Calculated properties

Compound, Symmetry, Case, Method, Calculated energy gap [eV], experimental value
Y3Ag2AuMg3, Amm2, -, r2SCAN+rVV10, 0.00, -
ordered Hf0.25Ti0.75O2, "Immm, no. 71", -0.75% axial strain in the [010] direction, DFT-r2SCAN, 2.33, -
CoNi3Si4, Pmc21, -, DFT-r2SCAN, 0.00, -
ScTe, "P6_3/mmc, no. 194", +1% axial strain in the [0001] direction, DFT-PBEsol, 0.00, -
InGa2AlO6, R3, -1% biaxial strain in the (0001) plane, WC, 2.55, -
BC8 C, -, "under biaxial strain of +2.4% in the (110) plane, other dimensions fixed", PBE0@PBE, 4.36, unstrained C (phase not stated): band gap 5.5 eV (indirect)
Li2GaAlO4, "C2/m, no. 12", -, PBE+D3, 4.61, -
ScAlO3, R-3c, -, DFT (LDA), 3.98, -
RuTe2, "Pa-3, no. 205", at 6 gigapascals, PBEsol+SOC, 0.00, "RuTe2 (Pa-3) at ambient pressure: band gap 0.39 eV (single crystal, optical absorption)"
CsSnClI2, "Pmmm, no. 47", -1% axial strain in the [010] direction, DFT-HSE06, 2.34, -
ordered Ga0.5Al0.5N, "P3m1, no. 156", "P3m1 ordering, 33% unlike pairs", WC, 2.45, -
Bi3FeAl2O9, P4/mmm, -, SCAN, 0.00, -
PbTi2SnO6, "P4mm, no. 99", +1.5% equibiaxial strain in (110), HSEsol, 1.99, -
ordered Zr0.6Ti0.4N, "C2/m, no. 12", +2.25% shear deformation between [001] and [010], DFT-r2SCAN, 0.00, -
ordered Ge0.5Si0.5O2, "I-4m2, no. 119", in the SnSiO4 lattice, HSE06@PBE, 3.46, -
ZrTiSn2S8, -, "sheet, in-plane strain: -3%, biaxial", DFT-HSE06, 0.78, -
NiSbSe4, P2/m, +2.25% biaxial strain in the (001) plane, DFT-PBE, 0.00, -
CdHgZn3S5, R3m, -1.6% biaxial strain in the (0001) plane, DFT-PBEsol, 0.67, -
TaNb6N7, "R-3, no. 148", -, DFT-r2SCAN, 0.00, -
Mg2SnGeN4, Pc, +0.75% biaxial strain in the (100) plane, DFT-PBE, 1.61, -
cubic perovskite AgNbO3, -, in the NaNbO3 lattice, HSE06@PBE, 3.34, unstrained AgNbO3 (perovskite): band gap 2.8 eV
Y2InGaO6, "P-6m2, no. 187", -, WC, 2.24, -
HgCuAs, P4/nmm, at 1.5 GPa, DFT-PBE, 0.00, -
SnGeO4, Pmn21, -, HSE06@PBE, 2.36, -